When tetragonal NbYO4 (I4_1/a) (under 5 GPa pressure) is calculated with WC (remark: doubtful: it includes the strain energy of another functional's geometry), the enthalpy relative to the P-4m2 structure is -196.7 meV/atom.
We ran DFT-r2SCAN on In2Ga2As3Bi (P3m1) and found that its density of states within about 0.2 eV of the Fermi level is 0.098 states/eV per atom.
When NiMn3Si2 (Pmc2_1) is calculated with DFT-PBE, the largest spin moment on one atom is 2.050 μB.
When ordered GeS0.5Se0.5 (Pmc2_1) is calculated with rVV10, the shear modulus (Hill average) is 16.39 GPa, the Young's modulus (Hill average) is 41.36 GPa and the Poisson's ratio (Hill average) is 0.262.
When BaTiO3 (Amm2) is calculated with DFT-PBEsol (remark: without LO-TO splitting), the highest zone-center phonon is 515 cm-1. In the lab, it shows a highest zone-centre phonon of 532 cm⁻¹ (Raman scattering).
We ran DFT-PBE on geikielite (TiMgO3) (R-3) (biaxially strained by +2% in the (0001) plane, cell otherwise fixed) (remark: doubtful) and found that its hole mass (harmonic mean over directions) is 2.463 m_e.
We ran PET-MAD-S 1.6 (machine-learned potential) on AlBiO3 (R3m) (biaxial ε∥ = -1%, (0001) plane) and found that its volume is 11.0 Å³/atom.
We ran PBE+D3(BJ) on CdAg2SiSe4 (I-4) and found that its electron effective mass is 0.09 m_e.